Computed values

## barium yttrium scandium oxide BaYScO4 in Pnma
HSE06 results
calculated energy band gap: 4.66 eV

## lithium magnesium aluminum oxide LiMg2AlO4 in Pmc21
r2SCAN results
calculated energy band gap: 6.22 eV

## gallium niobium oxide GaNb5O12 in P-1
HSE06 results
calculated energy band gap: 0.95 eV

## neodymium samarium protactinium oxide Nd2SmPa3O12 in Fddd
HSE06 results
remark: 4f levels left out
calculated energy band gap: 4.41 eV

## magnesium cadmium oxide Mg2CdO3 in P-3m1
HSE06 results
calculated energy band gap: 3.66 eV

## ZrAl23GdSi5O48 in Pm
HSE06 results
calculated energy band gap: 5.14 eV

## BiAsSe3 in P21/c
HSE06 results
calculated energy band gap: 1.57 eV

## zinc orthosilicate (Zn2SiO4) in I-42d
DD-r2SCANH with spin-orbit coupling results
calculated energy band gap: 6.43 eV
measured: Zn2SiO4 (willemite, R-3): band gap 5.4 eV

## Bi8Ge6O25 in P1
HSEsol results
calculated energy band gap: 4.61 eV

## Sc2Rb2Te3S in R3m
DD-r2SCANH with spin-orbit coupling results
calculated energy band gap: 1.29 eV

## magnesium hafnium fluoride MgHfF6 in R-3
HSE06 results
calculated energy band gap: 9.91 eV

## AlGaB2O5 in P1, spin-paired calculation
r2SCAN results
calculated energy band gap: 4.30 eV

## PbSi3C4 in P-43m
HSE06 with spin-orbit coupling results
calculated energy band gap: 2.77 eV

## LiZr6Zn7 intermetallic in R-3
r2SCAN results
calculated energy band gap: 0.00 eV

## lutetium scandium oxide Lu2Sc3O7 in Cm
r2SCAN results
calculated energy band gap: 0.00 eV

## CuGaO2 in P-4m2
HSE06 results
calculated energy band gap: 0.54 eV
measured: CuGaO2 (phase not stated): optical gap 3.6 eV (direct absorption edge, at F and L points)

## Zn3Hg3Se4S2 in C2
r2SCAN+rVV10 results
calculated energy band gap: 0.99 eV

## PbMg31Zn8O40 in I4/m
r2SCAN results
calculated energy band gap: 2.39 eV

## GeOsSe in Pmn21
DD-RSH-CAM with spin-orbit coupling results
calculated energy band gap: 0.88 eV

## Al6ZnAs4Se4 in P-421m
HSE06 results
calculated energy band gap: 2.36 eV

## zirconium lead boride Zr5Pb2B8 in R-3m
r2SCAN results
calculated energy band gap: 0.00 eV

## In13GdTeSe20 in P1
HSE06 results
calculated energy band gap: 1.33 eV

## cadmium zinc tin nitride CdZn19Sn20N40 in P-4
HSE06 results
calculated energy band gap: 1.13 eV

## BaB6O10 in P213
HSE06 results
calculated energy band gap: 7.12 eV

## silver mercury tin selenide Ag4Hg3Sn2Se9 in P1
DD-RSH-CAM with spin-orbit coupling results
calculated energy band gap: 1.16 eV

## cesium bismuth tungsten oxide CsBiWO6 in Pnma
r2SCAN results
calculated energy band gap: 1.76 eV

## actinium aluminum selenide Ac3AlSe6 in Cmc21
r2SCAN results
calculated energy band gap: 2.46 eV

## Lu3NbO7 in C2221, start: r²SCAN
GW (G0W0@r2SCAN) results
calculated energy band gap: 4.76 eV
measured: Lu3NbO7 (alloy, Fm-3m): band gap 3.8 eV (absorption edge in optical transmission)

## In2MgSiP4 in Pc
HSE06 results
calculated energy band gap: 2.05 eV

## platinum telluride Pt3Te2 in R32
r2SCAN+rVV10 results
calculated energy band gap: 0.00 eV

## GaCuSrBaO3Se in P4/nmm
HSE06 results
calculated energy band gap: 1.41 eV

## BaLaCuO5B in P4bm
HSE06 results
calculated energy band gap: 2.79 eV